formula & symmetry & system & method & remark & cell volume per atom [Å³ per atom] & measured \\
\hline
B20 manganese monosilicide & - & - & DFT-PBE & - & 11.6 & volume = 11.84 Å³/atom (diffraction) \\
YSc2InN4 & P2/m & -1% uniaxial strain along [001] & PET-MAD-S 1.6 (machine-learned potential) & - & 12.4 & - \\
ordered Mg$_{0.25}$Cd$_{0.25}$Zn$_{0.5}$O & P3m1, #156 & (11-20) biaxial strain, ε = +1% & MACE-MPA-0 (machine-learned potential) & - & 13.5 & - \\
NaBaInP2 & P-4m2 & - & DFT-PBEsol & - & 33.3 & - \\
In2Sc5N7 & I-4m2 & - & PW91 & - & 15.1 & - \\
HfNbO4 & P-4m2 & -3.6% uniaxial strain along [110] & SevenNet-l3i5 (machine-learned potential) & - & 11.2 & - \\
ordered Si$_{2.5}$Ge$_{0.5}$C$_2$ & P3m1, #156 & at 4 GPa & MACE-MPA-0 (machine-learned potential) & doubtful: it relaxed to a cell whose proportions differ from the given one's by over 8% & 11.8 & - \\
ordered Ge$_{0.8}$Si$_{0.2}$ & Imma, #74 & (010) biaxial strain, ε = -0.75% & PET-MAD-S 1.6 (machine-learned potential) & - & 22.1 & - \\